When Sr2TaAs3O12 (P-31m) is calculated with HSE06, the V/N is 12.9 Å³/atom. We ran r2SCAN on monoclinic V4S5 (C2/m) and found that its V/N is 17.5 Å³/atom. When triclinic Mg4ZnO5 (P-1) is calculated with r2SCAN, the V/N is 9.4 Å³/atom. We ran r2SCAN on trigonal Na9Al7O14 (P-3m1) and found that its V/N is 10.4 Å³/atom. When monoclinic Bi2Mg8O11 (C2) is calculated with r2SCAN+U, the V/N is 11.3 Å³/atom. When trigonal ZrSeS (P-31m) is calculated with r2SCAN+rVV10, the V/N is 24.4 Å³/atom. We ran r2SCAN on Nb4SeS (P4mm) and found that its V/N is 18.6 Å³/atom. When tetragonal Sr4As2O (I4/mmm) is calculated with r2SCAN+rVV10, the V/N is 27.1 Å³/atom. When cubic La6Sn2C (Fm-3m) is calculated with r2SCAN, the V/N is 30.0 Å³/atom. We ran r2SCAN+U on cubic YCu3Ti4O12 (Im-3) and found that its V/N is 10.2 Å³/atom. We ran r2SCAN+rVV10 on TlSiTe2 (I-42m) and found that its V/N is 35.3 Å³/atom. When V2O5 (C2/m) is calculated with HSE06, the V/N is 13.8 Å³/atom. In experiments on it, the volume is 12.42 Å³/atom (diffraction). When VPt (P4/mmm) is calculated with r2SCAN, the V/N is 14.2 Å³/atom. In the lab, it shows a volume of 14.08 Å³/atom (diffraction). We ran r2SCAN+rVV10 on KYNb3Cl13 (P3) and found that its V/N is 24.9 Å³/atom. When orthorhombic MnGa (Pnma) is calculated with r2SCAN, the V/N is 14.4 Å³/atom. We ran r2SCAN on FeNiB (P4/mbm) and found that its V/N is 8.9 Å³/atom.